First-principles data

## Ti<sub>5</sub>Ge in Cmmm, orthorhombic
DFT (PBEsol) results
density of states within about 0.2 eV of the Fermi level: 1.144 states/eV per atom

## MoPd<sub>8</sub> in I4/mmm, tetragonal, ε<sub>biax</sub> = +1.5% in the (001) plane
r2SCAN-L results
remark: doubtful: the average over energy may be far from the value at the Fermi level itself, and can even change the other way
density of states within about 0.2 eV of the Fermi level: 0.874 states/eV per atom

## β-cobalt
WC results
density of states within about 0.2 eV of the Fermi level: 1.134 states/eV per atom
mean Fermi velocity: 3.775 10⁵ m/s
spin polarisation near the Fermi level: -73.67 %
largest spin moment on one atom: 1.691 μB
experimental value: Co (cubic close-packed (fcc), nanocrystalline, Fm-3m): ordered moment 1.8 μB (film, 21.6 nm, for Co, 300 K, SQUID magnetometry)

## V<sub>2</sub>MoNi in P4/mmm, tetragonal
WC results
density of states within about 0.2 eV of the Fermi level: 1.291 states/eV per atom
mean Fermi velocity: 2.374 10⁵ m/s

## In<sub>2</sub>Al<sub>2</sub>N<sub>3</sub>Sb in R3m, rhombohedral
OFR2 results
density of states within about 0.2 eV of the Fermi level: 0.190 states/eV per atom

## CaAgZnSi2 in I-4m2
mBEEF results
density of states within about 0.2 eV of the Fermi level: 0.190 states/eV per atom

## Hg<sub>2</sub>InBi<sub>5</sub> in Cm, monoclinic
DFT (r2SCAN) results
density of states within about 0.2 eV of the Fermi level: 0.405 states/eV per atom

## Fe<sub>5</sub>Co<sub>2</sub>Pt in F222, orthorhombic, fixed Fe<sub>5</sub>Co<sub>2</sub>Ni cell
DFT (PBEsol) results
density of states within about 0.2 eV of the Fermi level: 1.500 states/eV per atom
spin polarisation near the Fermi level: 1.49 %
largest spin moment on one atom: 2.230 μB

## ErRu2GaC in Cmcm
hybrid DFT (HSE06) results
remark: doubtful: the cells may be in different spin or electronic states, so their differences needn't come from the stated change
density of states within about 0.2 eV of the Fermi level: 0.432 states/eV per atom

## Ir<sub>3</sub>Pd in Pmmn, orthorhombic
DFT (r2SCAN) results
density of states within about 0.2 eV of the Fermi level: 1.438 states/eV per atom
shear modulus (Hill average): 106.6 GPa
Young's modulus (Hill average): 287.9 GPa
Poisson's ratio (Hill average): 0.350
longitudinal speed of sound in a polycrystal: 4.840 km/s
transverse speed of sound in a polycrystal: 2.327 km/s

## CaSn<sub>2</sub> in R-3m, rhombohedral
WC results
density of states within about 0.2 eV of the Fermi level: 0.215 states/eV per atom
mean Fermi velocity: 4.747 10⁵ m/s

## PbGe<sub>3</sub>Se<sub>6</sub> in Pm, monoclinic, sheared by +2.25% between the [100] and [010] axes
r2SCAN+rVV10 results
density of states within about 0.2 eV of the Fermi level: 0.318 states/eV per atom
shear stress: 0.540 GPa

## MnCoZn<sub>2</sub> in I4/mmm, tetragonal, at p = 3 GPa
DFT (PBEsol) results
density of states within about 0.2 eV of the Fermi level: 0.556 states/eV per atom
mean Fermi velocity: 4.212 10⁵ m/s
spin polarisation near the Fermi level: -37.74 %
largest spin moment on one atom: 3.167 μB
orbital moment of the most magnetic element: 0.015 μB

## Y<sub>2</sub>PdCu<sub>3</sub>Ga<sub>4</sub> in P-4m2, tetragonal
optB88-vdW+SOC results
density of states within about 0.2 eV of the Fermi level: 0.501 states/eV per atom

## NbAu<sub>4</sub> in I4/mmm, tetragonal
AM05 results
density of states within about 0.2 eV of the Fermi level: 0.481 states/eV per atom

## SrAuAs in P-6m2, hexagonal, ε<sub>biax</sub> = -1.2% in the (0001) plane
LDA (VWN) results
density of states within about 0.2 eV of the Fermi level: 0.270 states/eV per atom
mean Fermi velocity: 3.834 10⁵ m/s

## MnIr<sub>3</sub>Al<sub>2</sub> in P-3m1, trigonal, at p = 10 GPa
vdW-DF-C09 results
density of states within about 0.2 eV of the Fermi level: 0.339 states/eV per atom
spin polarisation near the Fermi level: 93.85 %
largest spin moment on one atom: 3.381 μB

## YGe<sub>2</sub> in C2/m, monoclinic
DFT (LDA) results
density of states within about 0.2 eV of the Fermi level: 0.447 states/eV per atom

## ErZrBi in P4/nmm, tetragonal, at p = 4.5 GPa
DFT (r2SCAN) results
remark: doubtful
density of states within about 0.2 eV of the Fermi level: 2.127 states/eV per atom

## RuSb in Pnma, orthorhombic, ε<sub>biax</sub> = +2.4% in the (010) plane
DFT (r2SCAN) results
density of states within about 0.2 eV of the Fermi level: 0.780 states/eV per atom
energy relative to the unstrained cell: 6.666 meV/atom
mean in-plane stress, positive in tension: 2.278 GPa

## MoAg in Pmma, orthorhombic
DFT (r2SCAN) results
density of states within about 0.2 eV of the Fermi level: 0.782 states/eV per atom
mean Fermi velocity: 4.024 10⁵ m/s

## MnCoBi<sub>3</sub> in Cmmm, orthorhombic
AM05 results
density of states within about 0.2 eV of the Fermi level: 0.598 states/eV per atom
spin polarisation near the Fermi level: -4.45 %
largest spin moment on one atom: 3.689 μB

## TiMoN<sub>2</sub> in P-3m1, trigonal
optB86b-vdW results
density of states within about 0.2 eV of the Fermi level: 0.301 states/eV per atom

## U<sub>2</sub>W in I4/mmm, tetragonal
rMS-RPBEl results
density of states within about 0.2 eV of the Fermi level: 2.190 states/eV per atom
mean Fermi velocity: 2.368 10⁵ m/s

## AsP in C2/m, monoclinic, at p = 0.5 GPa
mBEEF results
remark: doubtful: it relaxed to a cell whose proportions differ from the given one's by over 8%
density of states within about 0.2 eV of the Fermi level: 0.152 states/eV per atom
mean Fermi velocity: 9.743 10⁵ m/s

## CsRb<sub>3</sub>Pb<sub>2</sub>Sb<sub>4</sub> in Amm2, orthorhombic
DFT (PBEsol) results
remark: doubtful
density of states within about 0.2 eV of the Fermi level: 0.732 states/eV per atom

## hexagonal tungsten carbide
DFT (LDA) results
density of states within about 0.2 eV of the Fermi level: 0.148 states/eV per atom
shear modulus (Hill average): 307.4 GPa
Young's modulus (Hill average): 744.6 GPa
elastic constant C11: 764.5 GPa
elastic constant C12: 258.9 GPa
elastic constant C13: 200.9 GPa
experimental value: shear modulus 270 GPa (ceramic, typical value), Young's modulus 669 GPa (ceramic, 298 K, self-bonded sintered compact), C11 720 GPa (single crystal, ultrasonic pulse-echo), C12 254 GPa (single crystal, ultrasonic pulse-echo), C13 267 GPa (single crystal)

## A15 Nb<sub>3</sub>Au, [001] axis strained uniaxially by +0.75%
rMS-RPBEl results
density of states within about 0.2 eV of the Fermi level: 1.467 states/eV per atom

## MnPtCo<sub>2</sub> in P4/mmm, tetragonal
DFT (PBEsol) results
density of states within about 0.2 eV of the Fermi level: 1.592 states/eV per atom
mean Fermi velocity: 2.501 10⁵ m/s
spin polarisation near the Fermi level: 57.46 %
largest spin moment on one atom: 2.597 μB
orbital moment of the most magnetic element: 0.088 μB

## AuAg<sub>3</sub> in Pmm2, orthorhombic
DFT (PBEsol) results
remark: doubtful
density of states within about 0.2 eV of the Fermi level: 0.312 states/eV per atom
mean Fermi velocity: 10.46 10⁵ m/s

## CaCuBi in P4/nmm, tetragonal
DFT (LDA) results
density of states within about 0.2 eV of the Fermi level: 0.145 states/eV per atom

## Ti<sub>2</sub>MoGe<sub>2</sub>Si<sub>4</sub> in C222, orthorhombic
LAK results
density of states within about 0.2 eV of the Fermi level: 0.277 states/eV per atom